Pd2La3O7 (space group No. 139) | PBEsol | density of states within about 0.4 eV of the Fermi energy 0.184 states/eV per atom
Pt2BiN3 (space group P21) | r2SCAN | density of states within about 0.4 eV of the Fermi energy 0.247 states/eV per atom
BiFeO4 (space group No. 88), at 6 GPa | r2SCAN | density of states within about 0.4 eV of the Fermi energy 0.216 states/eV per atom | near-EF spin polarization 41.33 % | max. atomic spin moment ms 2.749 μB
MnN (space group No. 139), (100) plane strained biaxially by +2%, remaining dimensions unchanged | LDA | density of states within about 0.4 eV of the Fermi energy 0.677 states/eV per atom | max. atomic spin moment ms 2.815 μB [experimental value: unstrained MnN (theta-MnN, tetragonally distorted NaCl type, I4/mmm): ordered moment 3.3 μB (for Mn, 300 K, neutron powder diffraction)]
In2Y4O (space group No. 11) | r2SCAN | density of states within about 0.4 eV of the Fermi energy 0.530 states/eV per atom
FeRuGa (space group P21/m) | PBEsol | density of states within about 0.4 eV of the Fermi energy 0.855 states/eV per atom | near-EF spin polarization 12.54 % | max. atomic spin moment ms 2.162 μB | energy relative to the Amm2 ordering -47.06 meV per atom
CuAuLi8 (space group I41/a) | WC | density of states within about 0.4 eV of the Fermi energy 0.369 states/eV per atom
CdMnTi2C (space group No. 139), at the lattice parameters of Sc2MnCdC | PBEsol | density of states within about 0.4 eV of the Fermi energy 0.966 states/eV per atom | max. atomic spin moment ms 1.488 μB